* tetragonal BaSrTi2O6 (P4mm, no. 99), -1.5% biaxial strain in the (001) plane: GGA-PBEsol energy relative to the unstrained structure 5.933 meV/atom, average in-plane stress (tensile positive) -5.033 GPa
* PdSeO3, nanosheet: WC EA 4.20 eV
* SnGeSeTe, nanosheet, +0.8% uniaxial strain along a shortest lattice vector: DFT-LDA (remark: doubtful) VBM depth below vacuum 4.18 eV
* hexagonal EuPt4In2Al2 (P63/mmc, no. 194): PBE+U cell volume per atom 20.1 Å^3/atom
* orthorhombic In3BAs3Bi (Amm2, no. 38): GGA-PBEsol lowest ω_opt(Γ) (< 0 if imaginary) 16.76 cm⁻¹
* CaTl2C2 (P-3m1): rev-vdW-DF2 (remark: doubtful) electronic DOS in a window of about ±0.2 eV centered on the Fermi energy 0.032 states/eV per atom
* monoclinic GeHf3O8 (P2/m, no. 10): PBEsol+U cell volume per atom 11.7 Å^3/atom
* YIn4N5 (I4/m), -1.5% biaxial strain in the (001) plane: GGA-PBEsol theoretical minimum direct band gap 1.061 eV
* rhombohedral Bi3Se4 (R-3m, no. 166), -0.8% uniaxial strain along [1-100]: r²SCAN+rVV10 cell volume per atom 29.1 Å^3/atom [measured: unstrained Bi3Se4 (R-3m): volume = 29.67 Å³/atom (diffraction)]
* orthorhombic TlGaSeTe (Fmmm, no. 69), -1% uniaxial strain along [100]: PET-OMat-S (machine-learned potential) energy relative to the unstrained structure 0.580 meV/atom, stress along the uniaxial loading direction (positive for tension) -0.613 GPa
* Pd7Ga3 (C2/m), -3% biaxial strain in the (001) plane: r²SCAN largest Ga–ligand distance in the first coordination shell 3.115 Å, strain component in the direction normal to (001) 4.256 %
* monoclinic Ti7NiSi8 (Cm, no. 8): SevenNet-l3i5 (machine-learned potential) bulk modulus B0 145 GPa
* hexagonal ScMn6Sn3Si3 (P-6m2, no. 187): PET-OMat-S (machine-learned potential) bulk modulus B0 114 GPa
* tetragonal CsPbCl2Br (P4/mmm, no. 123), -3% uniaxial strain along [100]: GGA-PBE hole effective mass (harmonic mean over directions) 0.180 m₀, energy relative to the unstrained structure 5.960 meV/atom, stress along the uniaxial loading direction (positive for tension) -1.668 GPa
* hexagonal TbNi4C (P6/mmm, no. 191): GGA-PBE length of lattice vector a 5.008 Å, c-axis lattice parameter 6.760 Å
* tetragonal ordered Zr0.5Ti0.5O2 (I-4m2, no. 119): GGA-PBE length of lattice vector a 3.919 Å, c-axis lattice parameter 10.26 Å, volumetric mass density 4.278 g cm⁻³, nearest-neighbor distance averaged over all atoms 1.999 Å, minimum first-shell coordination distance d_min of Ti 1.987 Å, largest Ti–ligand distance in the first coordination shell 1.996 Å [measured: Zr0.5Ti0.5O2 (orthorhombic, Pbcn): density = 5.15 g/cm³ (theoretical density from unit cell)]
* α-quartz SiO2 (P3221, no. 154), +2.25% uniaxial strain along [0001]: MACE-MPA-0 (machine-learned potential) cell volume per atom 13.6 Å^3/atom [measured: unstrained SiO2 (P3221): volume = 12.56 Å³/atom (298 K, diffraction)]
* monoclinic Pt4Pd (C2/m, no. 12), +1% biaxial strain in the (001) plane: GGA-PBE electronic DOS in a window of about ±0.2 eV centered on the Fermi energy 1.810 states/eV per atom, energy relative to the unstrained structure 2.291 meV/atom, average in-plane stress (tensile positive) 2.368 GPa
* trigonal ScGaAl2N4 (P3m1, no. 156): HSE theoretical bandgap energy 4.13 eV
* orthorhombic ordered TiSi0.5Ge0.5 (Pmmm, no. 47), -1.5% biaxial strain in the (001) plane, other dimensions held: PET-OMAD-S (machine-learned potential) energy relative to the unstrained structure 7.871 meV/atom, average in-plane stress (tensile positive) -5.837 GPa
* zinc-blende InN, -1.6% biaxial strain in the (001) plane: PET-MAD-S 1.6 (machine-learned potential) cell volume per atom 15.4 Å^3/atom [measured: unstrained InN (P63mc): volume = 15.39 Å³/atom (diffraction)]
* cubic TiTaRuCo (F-43m, no. 216), at 2 GPa: GGA-PBE (remark: doubtful) near-EF spin polarization 27.99 %
* SnSi5 (P3m1), -1.2% biaxial strain in the (0001) plane: r²SCAN cell volume per atom 21.9 Å^3/atom
* trigonal MnVAsBi (P3m1, no. 156): GGA-PBEsol theoretical bandgap energy 0.00 eV